Computed values

## tetragonal Ba2Ni4Sn3Bi [P-4m2]
r2SCAN results
atomic volume: 22.6 Å³/atom

## hexagonal LaCuGe [P-6m2], (0001) plane strained biaxially by +1.5%
MACE-MPA-0 (machine-learned potential) results
atomic volume: 22.8 Å³/atom

## tetragonal Fe3Ni2 [P4/mmm], uniaxial strain ε = +1.6% along [100]
r2SCAN results
atomic volume: 11.4 Å³/atom

## monoclinic SrCa4MgSe6 [C2/m]
PBEsol results
atomic volume: 25.3 Å³/atom

## rhombohedral In7NSb6 [R3m]
r2SCAN results
atomic volume: 32.4 Å³/atom

## MgSn5O6 [P4mm], +2% biaxial strain in the (001) plane
MACE-MPA-0+D3(BJ) (machine-learned potential) results
atomic volume: 18.0 Å³/atom

## NiAs-type IrSn [P63/mmc]
MACE-MPA-0 (machine-learned potential) results
atomic volume: 20.0 Å³/atom
measured: volume 19.05 Å³/atom (diffraction)

## zinc-blende CdS
LDA results
atomic volume: 23.8 Å³/atom
measured: volume 24.81 Å³/atom (diffraction)

## monoclinic MgSiAsP [Cc], ordered P1 structure with 67% unlike-atom pairs
HSE06 results
atomic volume: 22.0 Å³/atom

## monoclinic Ga2AlP3 [Cm], ordered Cm structure with 50% unlike-atom pairs
r2SCAN results
atomic volume: 20.3 Å³/atom

## cubic CdCo3V4O12 [Im-3]
PET-OMat-S (machine-learned potential) results
atomic volume: 10.3 Å³/atom

## monoclinic C10H10Cl4N2Pt [C2/m], at a pressure of 3 GPa
r2SCAN+D3(BJ) results
atomic volume: 10.3 Å³/atom
measured: C10H10Cl4N2Pt (C2/m) at ambient pressure: volume 11.74 Å³/atom (173 K, diffraction)

## cubic HfZrIrCo [F-43m]
r2SCAN+rVV10 results
remark: not the ground state
atomic volume: 16.9 Å³/atom

## rhombohedral Zr4Cr3C2N5 [R3m]
PBEsol results
atomic volume: 10.5 Å³/atom

## trigonal SrTlO6I [P312]
PET-OMAD-S+D3(BJ) (machine-learned potential) results
atomic volume: 15.2 Å³/atom

## monoclinic NiCu [C2]
PBEsol results
atomic volume: 10.8 Å³/atom